With r2SCAN, we obtain for rhombohedral PbGe₄SSe₄ (R3m) (remark: without LO-TO splitting) a top optical phonon of 243 cm⁻¹.
Calculations on NiAs-type PtPb with LDA yield a density of states within about 0.4 eV of the Fermi level of 0.451 states/eV per atom.
Calculations on tetragonal EuAg₂Zn₂ (I4/mmm) (fixed CaAg₂Zn₂ cell) with PBEsol (remark: without LO-TO splitting) yield a top optical phonon of 214 cm⁻¹.
In experiments on MoTe2 (P63/mmc) at ambient pressure, the highest zone-centre phonon is 290 cm⁻¹ (micro-Raman). With rev-vdW-DF2, we obtain for 2H-molybdenum(IV) telluride (at 2 GPa) (remark: without LO-TO splitting) a top optical phonon of 288 cm⁻¹.
Calculations on orthorhombic YbAgRuSi₂ (F222) with PBEsol yield a density of states within about 0.4 eV of the Fermi level of 2.240 states/eV per atom, a highest zone-centre vibration of the computed cell of 439.4 cm⁻¹ and an energy of mixing from YbRu2Si2 and YbAg2Si2 in the I4/mmm structure of 98.66 meV/atom.
Calculations on trigonal ZnNbF₆ (P312) (at 20 GPa) with LDA yield a volume of 10.0 Å³ per atom.
Calculations on triclinic RuSi₄P₄ (P1) with r2SCAN yield a lattice constant a of 4.952 Å, a lattice constant b of 5.652 Å, a lattice constant c of 6.180 Å, a density of 3.700 g/cm³ and a mean distance to the nearest neighbour of 2.271 Å.
With G0W0+BSE, we obtain for CaBiAsO6 (P312) a binding energy of the lowest direct exciton of 0.739 eV, an energy of the lowest bright exciton of 3.038 eV and a refractive index at 589 nm with excitons of 2.114.
With r2SCAN, we obtain for trigonal Mg₃ZnGe₂O₈ (P3̄m1) (remark: without LO-TO splitting) a top optical phonon of 805 cm⁻¹.
Calculations on LaLuS2 (P4/mmm) with PBEsol yield an elastic constant C13 of 23.62 GPa, an elastic constant C33 of 250.6 GPa, an elastic constant C44 of 17.63 GPa, a Drude plasma energy (mean over directions) of 6.249 eV, a Drude plasma energy (in the basal plane) of 6.200 eV and a Drude plasma energy (along c) of 6.345 eV.
With HISS, we obtain for orthorhombic Hf₃Mn₂In (Cmmm) (remark: doubtful: a missing or small moment may come from starting with too little spin, or none) a volume of 17.8 Å³ per atom.
With r2SCAN0, we obtain for tetragonal GaAsS₄ (I4̄) (at 4.5 GPa) a computed smallest direct gap of 4.010 eV.